First-principles data

crystal & symmetry & system & theory & remark & result & measured \\
\hline
Rh2O3(II)-type gallium oxide & - & ε$_{biax}$ = +2% in the (100) plane & DFT (r2SCAN) & - & volume 9.6 Å³/atom & unstrained Ga2O3 (C2/m): volume 10.44 Å³/atom (273 K, diffraction) \\
trigonal Ta-W-Mo compound TaW$_4$Mo & P-3m1 & - & DFT-PBEsol & - & density of states within about 0.2 eV of the Fermi level 0.385 states/eV per atom; shear modulus (Hill average) 137.6 GPa; Young's modulus (Hill average) 357.6 GPa; elastic constant C11 474.5 GPa; elastic constant C12 204.6 GPa; elastic constant C13 211.9 GPa & - \\
CrB-type vanadium monoboride & - & - & DFT-PBEsol & - & density of states within about 0.2 eV of the Fermi level 0.304 states/eV per atom; mean Fermi velocity 4.035 10⁵ m/s & - \\
zinc-blende SiGe & - & +3.6% biaxial (111) strain at constant perpendicular cell length & Tersoff (force field) & - & energy relative to the unstrained cell 34.66 meV/atom; mean in-plane stress, positive in tension 6.700 GPa & - \\
trigonal Pd-Al-Cd compound Pd$_9$Al$_2$Cd & P-3m1 & - & DFT-PBEsol & - & lowest optical phonon at the zone centre (negative if imaginary) 33.51 cm⁻¹ & - \\
orthorhombic KAlO$_2$ (potassium aluminate) & Pna2$_1$ & - & DFT (r2SCAN) & - & lattice constant a 5.503 Å; lattice constant b 7.711 Å; lattice constant c 5.480 Å; density 2.802 g/cm³; mean distance to the nearest neighbour 1.998 Å & - \\
orthorhombic Ca2 S1 Se2 Sn1 & Imm2 & ε$_{biax}$ = +1.5% in the (001) plane & DFT-PBEsol & without LO-TO splitting & highest zone-center phonon frequency 212 cm-1 & - \\
monoclinic Pt2 S3 Se2 Ta1 Te1 & Cm & - & HISS & - & density of states within about 0.4 eV of the Fermi level 0.273 states/eV per atom & - \\
tetragonal As4 Cd1 Si2 Zn1 & I-4 & - & PBE0 & - & calculated band gap 2.31 eV & - \\
Ba8ZnCd3 & C2/m & - & DFT (r2SCAN) & - & mean distance from Zn to its 8 nearest neighbours 3.561 Å; mean distance from Cd to its 8 nearest neighbours 3.607 Å & - \\
monoclinic Cd1 In1 Mg1 Sn1 Sr1 & C2 & - & DFT-PBEsol & - & density of states within about 0.4 eV of the Fermi level 0.272 states/eV per atom; highest zone-centre vibration of the computed cell 223.3 cm⁻¹; energy of mixing from SrMg2InSn and SrCd2InSn in the I4mm structure -12.95 meV/atom & - \\
KNa2TlBr2Cl2 & P2/m & - & DFT (r2SCAN) & - & highest zone-centre vibration of the computed cell 185.8 cm⁻¹; energy of mixing from KNa2TlCl4 and KNa2TlBr4 in the P2/m structure 11.03 meV/atom & - \\
monoclinic Nb2 Pd1 S4 Se2 & C2/m & - & rVV10 & - & volume 20.9 Å³/atom & - \\
A15 V3Pt & Pm-3n & +2.4% biaxial strain in the (001) plane & DFT-PBEsol & - & density of states within about 0.2 eV of the Fermi level 1.452 states/eV per atom; energy relative to the unstrained cell 21.69 meV/atom; mean in-plane stress, positive in tension 10.29 GPa & - \\
tetragonal Rh-Pt compound RhPt & P4/mmm & - & DFT-PBEsol & - & density of states within about 0.2 eV of the Fermi level 1.732 states/eV per atom; mean Fermi velocity 3.973 10⁵ m/s & - \\
normal spinel Mg2TiO4 & Fd-3m & - & DFT-PBEsol & without LO-TO splitting & highest zone-center phonon frequency 763 cm-1 & Mg2TiO4 (alloy, Fd-3m): highest zone-centre phonon 728 cm⁻¹ (Raman spectroscopy) \\